C2H5FeN2O2S (P21/c): theory against experiment

Volume: measured: 11.78 Å³/atom (100 K, diffraction) | calculated: r2SCAN+rVV10 11.15 Å³/atom